HfZr [P-6m2], at 3 GPa
functional: MACE-MPA-0 (machine-learned potential)
remark: without LO-TO splitting
ω$_{max}$(Γ): 100 cm^-1

hexagonal MoP [P6$_{3}$/mmc, #194], +2% biaxial strain parallel to (0001)
functional: SevenNet-l3i5 (machine-learned potential)
remark: without LO-TO splitting
ω$_{max}$(Γ): 386 cm^-1
experiment: unstrained MoP (P-6m2): highest zone-centre phonon = 409 cm⁻¹ (single crystal, Raman at room temperature)

PbGeSeS3 [P1]
functional: PET-MAD-S 1.6 (machine-learned potential)
remark: without LO-TO splitting
ω$_{max}$(Γ): 380 cm^-1

wurtzite CdTe [P6$_{3}$mc, #186]
functional: PET-OMat-S (machine-learned potential)
remark: without LO-TO splitting
ω$_{max}$(Γ): 134 cm^-1
experiment: CdTe (F-43m): highest zone-centre phonon = 141 cm⁻¹ (Raman scattering)

monoclinic PtZrS$_{4}$ [P2/c, #13]
functional: PET-OMAD-S+D3(BJ) (machine-learned potential)
remark: without LO-TO splitting
ω$_{max}$(Γ): 348 cm^-1

ZrSSe [C2/m], +0.75% uniaxial strain along [010]
functional: PBE+D3(BJ)
remark: without LO-TO splitting
ω$_{max}$(Γ): 309 cm^-1

cubic CsPbBr3 [Pm-3m], +3.6% shear strain between [110] and [001]
functional: PET-OMAD-S (machine-learned potential)
remark: without LO-TO splitting
ω$_{max}$(Γ): 98 cm^-1

trigonal Sc$_{2}$YN$_{3}$ [P-3m1, #164]
functional: MACE-MPA-0 (machine-learned potential)
remark: without LO-TO splitting
ω$_{max}$(Γ): 626 cm^-1